First-principles data

We ran HSE06 on a neutral selenium-site vacancy (site 4 of 5) in trigonal ordered CdSe₀.₆₂₅Te₀.₃₇₅ [P3m1] (48-atom cell, from the pure elements) (remark: doubtful: it includes the strain energy of another functional's geometry) and found that its formation enthalpy is 3.37 eV.
We ran r2SCAN on a neutral mercury-site vacancy (next to 4 S) in triclinic Zn₅Hg₂S₆Se [P1] (28-atom cell, from the pure elements) and found that its formation enthalpy is 2.73 eV.
When Cu2CdGeSe4 [Pmn21] is calculated with r2SCAN+rVV10, the ΔHf is -0.40 eV atom⁻¹.
We ran HSE06 on the (100) surface of Ti5Au2Al [I4/mmm] (10.0 Å film) and found that its workfunction is 4.03 eV.
We ran rev-vdW-DF2 on a 2D sheet of 1T'-WTe₂ [P2₁/m] (3 layers) and found that its computed energy band gap is 0.00 eV. As measured, WTe2 (1T' monolayer, Pmn21) has a band gap of 0.06 eV (monolayer, film, doped, ARPES).
When orthorhombic MnTmO₃ [Pnma] is calculated with PBEsol, the unit cell dimension a is 5.448 Å, the b is 7.418 Å, the c is 5.201 Å, the ρ_calc is 8.591 g/cm3, the mean distance to the closest neighbouring atom is 1.998 Å and the shortest interatomic distance is 1.921 Å. Experiment gives it a = 5.809, b = 7.318, c = 5.228 Å (orthorhombic perovskite, powder, 300 K, Pnma setting, diffraction, on the paper's own axes).
We ran PBEsol on tetragonal Cu₂AgPSe₄ [I4̄2m] and found that its c44 is 25.26 GPa, its Poisson's ratio from the Hill-averaged bulk and shear moduli is 0.366, its polycrystalline P-wave velocity is 4.142 km s⁻¹, its transverse wave speed cT in a polycrystalline solid is 1.906 km s⁻¹ and its θD^el is 230.8 K.
When a (100)-oriented tetragonal CuAg₄ surface [P4/nmm] (7.1 Å film) is calculated with HSE12, the electronic DOS in a window of about ±0.2 eV centered on the Fermi energy is 0.232 states/eV per atom.
When a (101̄1)-oriented rhombohedral Sn₃Au₂ surface [R3̄c] (5.9 Å film) is calculated with r2SCAN, the workfunction is 4.36 eV.
When trigonal Ti₂TaC₃ [P3̄m1] is calculated with PBEsol, the electronic DOS in a window of about ±0.2 eV centered on the Fermi energy is 0.257 states/eV per atom.
When a (10-11) film of Zn4Al (about 10 Å thick ({733} on the underlying cubic axes), with Cd for the outermost Zn) is calculated with PBEsol, the workfunction is 4.30 eV.
We ran vdW-DF2 on substitutional niobium on the silicon site in wurtzite-stannite ZnCu₂SiSe₄ (1 in 4) (remark: doubtful: it includes the strain energy of another functional's geometry) and found that its substitutional energy is -0.67 eV.
We ran PET-OMat-S (machine-learned potential) on a neutral S vacancy (2-fold site) in Al2S3 [I41md] (40-atom cell, S-rich) and found that its formation enthalpy is 3.11 eV.
We ran r2SCAN on a (110)-oriented tetragonal In₂Sc₃Mg surface [P4/mmm] (5.0 Å film) and found that its electronic DOS in a window of about ±0.2 eV centered on the Fermi energy is 1.066 states/eV per atom.
When the (110) surface of ZrTi2Mn [P4/mmm] (4.2 Å film) is calculated with HSE06, the workfunction is 3.88 eV.
We ran r2SCAN+D3(BJ) on the (10-10) surface of AuRhO2 [P63/mmc] (5.3 Å film) and found that its conduction band minimum below the vacuum level is 4.91 eV.
We ran r2SCAN on tetragonal Nb₄BSi [P4/mcc] and found that its electronic DOS in a window of about ±0.4 eV centered on the Fermi energy is 0.463 states/eV per atom.
When a (101)-oriented tetragonal Sn₄AuCo surface [P4/mmm] (14.8 Å film) is calculated with PBEsol, the workfunction is 4.23 eV.
When tetragonal Ta₄HfC₅ [I4/mmm] is calculated with PBEsol (remark: without LO-TO splitting), the ω_max(Γ) is 656 cm⁻¹.
We ran WC on substitutional gallium on the silicon site in trigonal Mg₂SiO₄ [P3̄m1] (1 in 6) (remark: doubtful: it includes the strain energy of another functional's geometry) and found that its substitutional energy is 5.45 eV.
We ran r2SCAN on CuAgBiO4 [P-1] and found that its computed energy band gap is 0.00 eV.
When a (010)-oriented monoclinic SrCO₃ surface [P2₁/m] (10.1 Å film) is calculated with LDA, the conduction band minimum below the vacuum level is 2.33 eV.
When substitutional antimony on the germanium site in trigonal CuSc₃Mg₃Ge₂ [P31m] (1 in 6) is calculated with HSE06 (remark: doubtful: it includes the strain energy of another functional's geometry), the substitutional energy is 0.11 eV.
We ran MS-PBEl on substitutional silicon on the aluminum site in hexagonal Al₂Pt₃Sr [P6/mmm] (25% Si) (remark: doubtful) and found that its electronic DOS in a window of about ±0.4 eV centered on the Fermi energy is 0.293 states/eV per atom.